Simulation summary

Ga3AuCu12 (P4/mmm, no. 123) by r2SCAN => cell volume per atom 12.4 A^3/atom
Ru2FeTi3 (P4/mmm, no. 123) by r2SCAN => cell volume per atom 14.0 A^3/atom
IrFeZr2 (P4/mmm, no. 123) by r2SCAN => cell volume per atom 17.1 A^3/atom
ScMgON (P4/mmm, no. 123) by r2SCAN => cell volume per atom 10.6 A^3/atom
CrCu2YSr2O8 (P4/mmm, no. 123) by r²SCAN+U => cell volume per atom 11.6 A^3/atom
ordered Cs0.5Rb0.5CaBi (P4mm, no. 99) by r²SCAN+rVV10 => cell volume per atom 43.3 A^3/atom
TlNa2K3F9 (P-3m1, no. 164) by r2SCAN => cell volume per atom 16.3 A^3/atom
Ga5RuMg (P4/mmm, no. 123) by r2SCAN => cell volume per atom 16.8 A^3/atom
Cs2Sr2BiP (P4mm) by r²SCAN+rVV10 => cell volume per atom 43.4 A^3/atom
GaInFeO4 (Imma, no. 74) by r²SCAN+U => cell volume per atom 11.6 A^3/atom
VAlEu3S7 (P63, no. 173) by r2SCAN => cell volume per atom 22.4 A^3/atom
quadruple perovskite Mn4Cu3DyO12 by r²SCAN+U => cell volume per atom 9.5 A^3/atom
Au3CuCa6 (P21/m, no. 11) by r2SCAN => cell volume per atom 28.6 A^3/atom
K2CeN6O18 (P21/c, no. 14) by r2SCAN => cell volume per atom 13.1 A^3/atom; vs observed: volume = 12.98 Å³/atom (293 K, diffraction)
NbHSeS (R3m) by r²SCAN+rVV10 => cell volume per atom 16.1 A^3/atom
Ag3Se2 (P-421m, no. 113) by r2SCAN => cell volume per atom 23.0 A^3/atom
Pd4Sr2GeP3 (P-4m2, no. 115) by r2SCAN => cell volume per atom 18.4 A^3/atom
Ga2Eu3As4 (C2/c, no. 15) by r²SCAN+rVV10 => cell volume per atom 25.2 A^3/atom
Mo2FeTlO8 (Pnma, no. 62) by r²SCAN+U => cell volume per atom 15.8 A^3/atom
zinc indium sulfide (I-42m, no. 121) by r2SCAN => cell volume per atom 24.3 A^3/atom; vs observed: ZnIn2S4 (R3m): volume = 22.90 Å³/atom (diffraction)
mimetite (Pb5As3O12Cl) by r2SCAN => cell volume per atom 16.2 A^3/atom; vs observed: volume = 15.95 Å³/atom (diffraction)
Au6Pd2Mn (C2/m, no. 12) by r2SCAN => cell volume per atom 16.6 A^3/atom
barium hexafluorotitanate (R-3m, no. 166) by r2SCAN => cell volume per atom 14.3 A^3/atom
ZnRuCo2C (P4/mmm, no. 123) by r2SCAN => cell volume per atom 11.2 A^3/atom